Simulation summary

Within r2SCAN, Zr substituting for Au in B11 TiAu in P4/nmm (6.25% Zr) is found to have a lattice parameter a of 3.345 Å, a c of 6.074 Å, an average distance from the dopant site to its 14 nearest neighbors of 3.028 Å and a ΔV/V (per-atom volumes) of 0.955 %. tetragonal Fe2Co3 in I4/mmm, #139 was studied in PBEsol, where its lattice parameter a equals 2.792 Å and its c equals 13.97 Å. Within r2SCAN, orthorhombic BaPd2AsSb in Fmmm, #69 is found to have a lattice parameter a of 6.570 Å, a b-axis length of 6.572 Å, a c of 21.34 Å, a D_calc of 7.883 g cm⁻³, an avg. NN distance r_NN of 2.820 Å and an average distance from Sb to its 6 nearest neighbors of 2.809 Å. Within HSE06, Rb substituting for Cs (9-fold site) in Cs3HSe2O8 in C2/m (1 in 6) is found to have a lattice parameter a of 11.37 Å, a b-axis length of 6.314 Å, a c of 8.824 Å, an average distance from the dopant site to its 9 nearest neighbors of 3.234 Å and a ΔV/V (per-atom volumes) of -1.673 %. Within r2SCAN, a tin atom occupying an aluminum lattice site in tetragonal Cu2GaAlSe4 in I-42m, #121 (1 in every 5 substituted) is found to have a lattice parameter a of 5.595 Å, a c of 11.31 Å, an average distance from the dopant site to its 4 nearest neighbors of 2.716 Å and a ΔV/V (per-atom volumes) of 2.109 %. A (100)-oriented slab of MoAl (slab thickness of about 8 Å) was studied in PBEsol, where its lattice parameter a equals 3.199 Å, its b-axis length equals 5.879 Å, its avg. NN distance r_NN equals 2.606 Å and its vertical distance between the top and bottom atoms equals 6.542 Å. Within r2SCAN, hexagonal Hf3PtCu2Zn3 in P-62m, #189 is found to have a lattice parameter a of 6.842 Å, a c of 3.595 Å, a D_calc of 12.01 g cm⁻³, an avg. NN distance r_NN of 2.605 Å and a closest atom–atom distance of 2.521 Å. A lead atom occupying an arsenic lattice site in tetragonal Ag2InAsTe4 in I-4, #82 (1 in every 4 substituted) was studied in r2SCAN, where its lattice parameter a equals 6.567 Å, its c equals 12.75 Å, its average distance from the dopant site to its 4 nearest neighbors equals 3.053 Å and its ΔV/V (per-atom volumes) equals 1.221 %. A zirconium atom occupying a titanium lattice site (6-fold site) in rhombohedral Ti3VTe6 in R-3, #148 (1 in every 12 substituted) was studied in PBEsol, where its lattice parameter a equals 6.591 Å, its c equals 18.84 Å, its average distance from the dopant site to its 6 nearest neighbors equals 2.829 Å and its ΔV/V (per-atom volumes) equals 1.082 %. Within r2SCAN, an oxygen atom occupying a nitrogen lattice site in pyrite-type GeN2 (1 in every 16 substituted) is found to have a lattice parameter a of 4.696 Å, an avg. dopant–NN distance of 1.954 Å and a ΔV/V (per-atom volumes) of 0.842 %. As measured, NaLiTe (Pnma) has a = 7.74, b = 4.624, c = 8.406 Å (diffraction, on the paper's own axes). orthorhombic NaLiTe in Pnma, #62 was studied in PBEsol, where its lattice parameter a equals 7.632 Å, its b-axis length equals 4.557 Å and its c equals 8.282 Å. N substituting for O (next to 3 Ga) in ScInGa2O6 in Cm (1 in 18) was studied in HSE06, where its lattice parameter a equals 12.82 Å, its b-axis length equals 3.202 Å, its c equals 6.074 Å, its average distance from the dopant site to its 3 nearest neighbors equals 2.013 Å and its ΔV/V (per-atom volumes) equals 1.007 %. Experimentally, In2Te (phase not stated) has a density of 6.47 g/cm³. orthorhombic In2Te in Cmcm, #63 was studied in r2SCAN, where its lattice parameter a equals 4.394 Å, its b-axis length equals 13.14 Å, its c equals 6.389 Å, its D_calc equals 6.429 g cm⁻³, its avg. NN distance r_NN equals 3.073 Å and its closest atom–atom distance equals 3.059 Å. In the lab, CoGeTe (Pbca) shows a = 6.193, b = 6.233, c = 11.129 Å (cell quoted from ICSD 419780, on the paper's own axes). Within HSE06, CoGeTe in Pbca is found to have a lattice parameter a of 6.166 Å, a b-axis length of 6.186 Å, a c of 10.98 Å, a D_calc of 8.218 g cm⁻³, an avg. NN distance r_NN of 2.413 Å and a closest atom–atom distance of 2.343 Å. A silver atom occupying a copper lattice site (next to 8 Cu) in D03 Cu3Al (1 in every 24 substituted) was studied in r2SCAN, where its lattice parameter a equals 5.814 Å, its average distance from the dopant site to its 8 nearest neighbors equals 2.591 Å and its ΔV/V (per-atom volumes) equals 1.666 %. Within r2SCAN, a cadmium atom occupying a magnesium lattice site (site 2 of 2) in tetragonal Mg2ZrFeRh4 in P4/mmm, #123 (1 in every 8 substituted) is found to have a lattice parameter a of 4.382 Å, a c of 6.264 Å, an average distance from the dopant site to its 8 nearest neighbors of 2.778 Å and a ΔV/V (per-atom volumes) of 0.441 %.